DFT results

* LuFe2 intermetallic (space group P6_3/mmc): DFT-r2SCAN bulk modulus K 97 GPa
* silver tin fluoride (AgSnF6) (space group P-1): DFT-r2SCAN bulk modulus K 23 GPa
* rubidium selenide (Rb2Se2) (space group P-62m): DFT-r2SCAN bulk modulus K 15 GPa
* Si2N3H (space group Cmc21): DFT-r2SCAN bulk modulus K 116 GPa
* HgBeTe2 (space group I-42d): r²SCAN+rVV10 bulk modulus K 52 GPa
* hexagonal CsMgCl3 (space group P63/mmc): DFT-r2SCAN bulk modulus K 17 GPa
* BaINSr (space group R-3m): r²SCAN+rVV10 bulk modulus K 44 GPa
* yttrium neptunium sulfide (Y2NpS3) (space group I4/mmm): DFT-r2SCAN bulk modulus K 95 GPa
* Li2MgZnN2 (space group R3m): DFT-r2SCAN bulk modulus K 116 GPa
* double perovskite Ba2MgO6W: r²SCAN+U bulk modulus K 135 GPa; vs measured: bulk modulus 137 GPa (powder, high-pressure equation of state)
* Nb3Ga2 (space group P4/mbm): DFT-r2SCAN bulk modulus K 179 GPa
* manganese boride (Mn3B) (space group Cmcm): DFT-r2SCAN bulk modulus K 112 GPa
* CdGaSSb (space group Pmn2_1): r²SCAN+rVV10 bulk modulus K 58 GPa
* Ni3IrTe8 (space group C2/m): r²SCAN+rVV10 bulk modulus K 53 GPa
* MgCuAs (space group P4/nmm): DFT-r2SCAN bulk modulus K 87 GPa
* Ag2CdSiS4 (space group Pmn21): r²SCAN+rVV10 bulk modulus K 64 GPa
* strontium cobalt fluoride (SrCo2F6) (space group P-31m): r²SCAN+U bulk modulus K 75 GPa
* CoIr3 intermetallic (space group I4/mmm): DFT-PBEsol bulk modulus K 336 GPa
* sodium molybdenum oxide (Na2MoO4) (space group Fd-3m): DFT-r2SCAN bulk modulus K 60 GPa
* monoclinic HO2Y: DFT-r2SCAN bulk modulus K 116 GPa